Simulation summary

crystal	symmetry	functional	result	observed
V$_3$As$_2$O$_9$	P4bm	r2SCAN+U+rVV10	cell volume per atom 12 Å³ per atom	-
ScCoKCl$_6$	C2	r2SCAN+U+rVV10 shifted to the HSE06 gap	index of refraction along c at a wavelength of 589 nm 1.75; real part of the refractive index at 589 nm with the electric field 5° off the a axis 1.78; n(589 nm, E nearly ⊥ ac) 1.78	-
Co$_2$Ag$_2$F$_7$	I4$_1$/amd	HSE	calculated bandgap 0.0 eV	-
Bi2Te3	R-3c	r2SCAN+rVV10	shear modulus 9.8 GPa; modulus of elasticity in tension 27.3 GPa; ν 0.39; ρ 7.05 g/cm³; bulk modulus 41.8 GPa; Ranganathan–Ostoja-Starzewski anisotropy index 0.57	Bi2Te3 (R-3m): shear modulus 18 GPa (polycrystal, 300 K, resonant ultrasound), Young's modulus 47 GPa (polycrystal, 300 K, resonant ultrasound), bulk modulus 28.1 GPa (powder, equation-of-state fit below 3.2 GPa); Bi2Te3 (tetradymite, R-3m): density 7.73 g/cm³
InNb$_4$Ta$_3$	P4/mmm	r²SCAN	reflectance at a wavelength of 450 nm 46 %; reflectance at a wavelength of 550 nm 57 %; reflectance at a wavelength of 633 nm 60 %; reflectance at a wavelength of 650 nm 60 %	-
LaPdAu	Cmcm	r²SCAN	plasma frequency 3.51 eV; rms Fermi velocity ⟨v_F²⟩^(1/2) 5.09 ×10⁵ m/s; product of resistivity and mean free path 21.0 ×10⁻¹⁶ Ω m²; lowest free-carrier plasma energy 3.28 eV; Drude plasma energy (maximum over directions) 3.74 eV; product of resistivity and electron mean free path along the most favourable axis 18.1 ×10⁻¹⁶ Ω m²	-
NpSr$_3$Na$_2$O$_6$	C2/m	r2SCAN+U	spontaneous magnetization 0.19 T	-
In$_5$AgZr$_6$	Cmmm	r²SCAN	small-sphere absorption in water over the 400–700 nm range 15 μm²/μm³; small-sphere absorption in water over the 700–1350 nm range 7.2 μm²/μm³	-